Simulation summary

compound; symmetry; case; method; remark; result; expt.
wurtzite SnC; -; -; LDA; -; volume 15.8 Å³/atom; -
SnSe; Cmcm; -1.5% uniaxial strain along [100]; r2SCAN; -; hole mass (harmonic mean over directions) 0.138 m_e; unstrained SnSe (orthorhombic, Pnma): hole mass = 0.15 m_e (density-of-states)
alpha-Bi2O3; P2_1/c; -1.5% biaxial strain in the (010) plane; r2SCAN; -; "hole mass (harmonic mean over directions) 1.181 m_e; energy relative to the unstrained cell 3.502 meV/atom; mean in-plane stress, positive in tension -2.135 GPa"; -
ordered In0.25Ga0.75Se0.75S0.25; P3m1; -; LDA; -; mean electron effective mass 0.10 m_e; -
In5AlP4As2; Cm; -; PBE+D3(BJ); doubtful: it includes the strain energy of another functional's geometry; formation energy -0.23 eV/atom; -
Fe2Pt3; R-3m; no spin; LDA; -; calculated band gap 0.00 eV; -
LiPt2Sn; P6_3/mmc; -; SCAN; doubtful; density of states within about 0.2 eV of the Fermi level 0.377 states/eV per atom; -
SnBiSbTe4; R3m; -; r2SCAN+rVV10; doubtful: it includes the strain energy of another functional's geometry; formation energy -0.21 eV/atom; -
Ti3Mo2Cu5; P3m1; at 15 GPa; PBEsol; -; density of states within about 0.2 eV of the Fermi level 0.862 states/eV per atom; -
Sr3HfZr2O9; P4/mmm; -; mBJ; doubtful; hole mass (harmonic mean over directions) 1.424 m_e; -
K2TaNbO6; R3m; -4.5% biaxial strain in the (11-20) plane; PBE0@PBE; -; calculated smallest direct gap 4.665 eV; -
austenite (Fe); -; -; r2SCAN; not the ground state; "density of states within about 0.2 eV of the Fermi level 0.812 states/eV per atom; mean Fermi velocity 4.338 10⁵ m/s; spin polarisation near the Fermi level -68.42 %; largest spin moment on one atom 2.846 μB"; ordered moment = 0.7 μB (fcc, for Fe, metastable fcc phase)
TaSnSe4; P-3m1; -; rev-vdW-DF2; doubtful: it includes the strain energy of another functional's geometry; formation energy -0.51 eV/atom; -
Hf2Zr2CN3; R-3m; -; WC; -; density of states within about 0.2 eV of the Fermi level 0.294 states/eV per atom; -
CdCo2O3; I-4m2; -; PBE; not the ground state; net magnetic moment 1.00 μB/atom; -
B2 TiZn; Pm-3m; started as Pmma; PW91; -; "density of states within about 0.4 eV of the Fermi level 0.762 states/eV per atom; energy relative to the CsCl type structure -0.38 meV/atom"; -
Ge4SSe3; Pm; +3.6% biaxial strain in the (001) plane, other dimensions held; rev-vdW-DF2; -; "hole mass (harmonic mean over directions) 0.635 m_e; energy relative to the unstrained cell 15.75 meV/atom; mean in-plane stress, positive in tension 2.854 GPa"; -
ordered Mg0.25Cd0.5Zn0.25O; Pm; -; PBEsol; -; "shortest distance from Cd to its first shell of neighbours 2.182 Å; longest distance from Cd to its first shell of neighbours 2.239 Å"; -
CuCrS2; R3m; +3% biaxial strain in the (0001) plane; PBEsol+U; -; calculated band gap 0.45 eV; CuCrS2 (R3m): band gap = 0.83 eV (nanostructure, UV-vis-NIR absorption)
BaMnSb2; I4/mmm; at 8 GPa; HSE06; -; largest spin moment on one atom 4.230 μB; BaMnSb2 (I4/mmm): ordered moment = 3.95 μB (for Mn, at 4 K, by neutron diffraction, on a single crystal)
Cu3Au-type HfRh3; -; at 8 GPa; RPBE; -; volume 15.2 Å³/atom; HfRh3 (Pm-3m) at ambient pressure: volume = 14.96 Å³/atom (diffraction)
ordered YIn0.5Ga0.5O3; P-6m2; +1.2% shear strain between [11-20] and [0001]; MACE-MPA-0 (machine-learned potential); -; "energy relative to the unstrained cell 0.527 meV/atom; shear stress 1.023 GPa"; -
ordered Hf0.5Zr0.5Si0.5Ge0.5O4; I-4; -; PET-OMAD-S (machine-learned potential); -; volume 10.0 Å³/atom; -
Ru2RhNi; P3m1; -; PET-OMat-S (machine-learned potential); -; volume 13.2 Å³/atom; -